orthorhombic NbHf3CN3 (space group Pmm2) was studied in PBEsol (remark: doubtful: the k-mesh, or the interpolation on it, may be too coarse), where its electronic density of states near the Fermi level (within about 0.2 eV) equals 0.299 states/eV per atom. Within LDA, Si4C3Ge (space group P-43m) (+3% biaxial strain in the (001) plane) (remark: doubtful: the k-mesh, or the interpolation on it, may be too coarse) is found to have an electronic density of states near the Fermi level (within about 0.2 eV) of 0.133 states/eV per atom. trigonal Ni3Ca2 (space group P-3m1) was studied in WC, where its electronic density of states near the Fermi level (within about 0.2 eV) equals 0.855 states/eV per atom. tetragonal Sn2Ir (space group I4/mcm) was studied in r2SCAN, where its electronic density of states near the Fermi level (within about 0.2 eV) equals 0.332 states/eV per atom, its direction-averaged Drude plasma frequency equals 5.134 eV, its ab-plane unscreened plasma frequency equals 5.603 eV, its Drude ħω_p (c-axis component) equals 4.035 eV, its direction-averaged resistivity scaling figure of merit (ρ0λ) equals 16.60 10⁻¹⁶ Ω m² and its basal-plane ρλ equals 14.48 10⁻¹⁶ Ω m². Within SCAN+rVV10, cubic Cu5Nb (space group F-43m) (on the lattice of ZrCu5) is found to have an electronic density of states near the Fermi level (within about 0.2 eV) of 0.470 states/eV per atom. Within r2SCAN, tetragonal Al2CuNiRu (space group I4mm) (-1.2% uniaxial strain along [110]) is found to have an electronic density of states near the Fermi level (within about 0.2 eV) of 0.412 states/eV per atom, a direction-averaged Drude plasma frequency of 5.180 eV, a direction-averaged resistivity scaling figure of merit (ρ0λ) of 10.60 10⁻¹⁶ Ω m², an energy difference ΔE with respect to the unstrained lattice of 1.433 meV per atom and a σ (uniaxial, tension positive) of -3.162 GPa. tetragonal SnCdPb2Te4 (space group P4mm) (-1.6% biaxial strain in the (110) plane) was studied in optPBE-vdW, where its electronic density of states near the Fermi level (within about 0.2 eV) equals 0.114 states/eV per atom, its energy difference ΔE with respect to the unstrained lattice equals 6.171 meV per atom and its average in-plane stress (σxx + σyy)/2 (tensile > 0) equals -1.858 GPa. Within PBEsol, cubic Au2Sb (space group Fm-3m) is found to have an electronic density of states near the Fermi level (within about 0.2 eV) of 0.338 states/eV per atom and a mean Fermi speed of 8.630 10⁵ m/s. Within HSE06, Y3Mg2In (space group P4/mmm) (on the lattice of Y3Ag2In) is found to have an electronic density of states near the Fermi level (within about 0.2 eV) of 0.664 states/eV per atom. Within WC, CaCu5-type Pt5Sr (+1.2% biaxial strain in the (10-10) plane) is found to have an electronic density of states near the Fermi level (within about 0.2 eV) of 0.625 states/eV per atom, an energy difference ΔE with respect to the unstrained lattice of 5.178 meV per atom and an average in-plane stress (σxx + σyy)/2 (tensile > 0) of 3.712 GPa. trigonal ordered SnS0.5Se0.5Te (space group P3m1) (-1% biaxial strain in the (0001) plane) was studied in LDA, where its electronic density of states near the Fermi level (within about 0.2 eV) equals 0.313 states/eV per atom. Measurements on Pt3Mn (Pm-3m) find an ordered moment of 3.6 μB (for Mn, 77 K, neutron diffraction with magnetization). L12 Pt3Mn (space group Pm-3m) was studied in r²SCAN+rVV10, where its electronic density of states near the Fermi level (within about 0.2 eV) equals 0.682 states/eV per atom, its mean Fermi speed equals 4.699 10⁵ m/s, its spin polarisation near the Fermi level equals 22.51 % and its largest atomic spin magnetic moment equals 4.101 Bohr magnetons. orthorhombic Sn2Ge4SiC (space group Fmm2) (+2.4% uniaxial strain along [001], other dimensions held) was studied in vdW-DF2, where its electronic density of states near the Fermi level (within about 0.2 eV) equals 0.126 states/eV per atom, its energy difference ΔE with respect to the unstrained lattice equals 3.450 meV per atom and its σ (uniaxial, tension positive) equals 1.893 GPa. Within AM05, rhombohedral Zn2Si (space group R-3m) is found to have an electronic density of states near the Fermi level (within about 0.2 eV) of 0.307 states/eV per atom. Within SCAN+rVV10, BaScPd2Ga2 (space group P-3m1) is found to have an electronic density of states near the Fermi level (within about 0.2 eV) of 0.671 states/eV per atom. Within PBEsol, rhombohedral CdNi2Ca (space group R-3m) (on the lattice of BaNi2Cd) is found to have an electronic density of states near the Fermi level (within about 0.2 eV) of 0.681 states/eV per atom and a mean Fermi speed of 4.224 10⁵ m/s. Within r2SCAN, tetragonal AlWMoTi (space group P4mm) is found to have an electronic density of states near the Fermi level (within about 0.2 eV) of 0.497 states/eV per atom, a mean Fermi speed of 3.109 10⁵ m/s, a direction-averaged Drude plasma frequency of 3.079 eV, an ab-plane unscreened plasma frequency of 3.507 eV, a Drude ħω_p (c-axis component) of 1.958 eV and a direction-averaged resistivity scaling figure of merit (ρ0λ) of 18.71 10⁻¹⁶ Ω m². orthorhombic Ge5Si2C (space group Cmm2) was studied in sX-LDA, where its electronic density of states near the Fermi level (within about 0.2 eV) equals 0.057 states/eV per atom. Within MS1, hexagonal ZrAs (zirconium monoarsenide) (space group P63/mmc) (started as NiAs type) is found to have an electronic density of states near the Fermi level (within about 0.2 eV) of 0.537 states/eV per atom, a mean Fermi speed of 4.639 10⁵ m/s and a total energy with respect to the P63/mmc structure of 68.52 meV per atom. orthorhombic ordered Nb0.5Ta0.5WSi (space group Fmm2) (on the lattice of HfTaW2Si2) was studied in PBEsol, where its electronic density of states near the Fermi level (within about 0.2 eV) equals 0.777 states/eV per atom. Within HSE06, tetragonal PbCuAg2Te4 (space group I-42m) is found to have an electronic density of states near the Fermi level (within about 0.2 eV) of 0.453 states/eV per atom. Within LDA, tetragonal Pt3Ir5 (space group P4/mmm) is found to have an electronic density of states near the Fermi level (within about 0.2 eV) of 1.243 states/eV per atom. Within r²SCAN-L, cubic ZnPd2Y (space group Fm-3m) is found to have an electronic density of states near the Fermi level (within about 0.2 eV) of 0.534 states/eV per atom and a mean Fermi speed of 6.923 10⁵ m/s. tetragonal ordered Ba0.5Sr0.25Ca0.25 (space group P4mm) was studied in OFR2, where its electronic density of states near the Fermi level (within about 0.2 eV) equals 1.266 states/eV per atom and its mean Fermi speed equals 2.036 10⁵ m/s.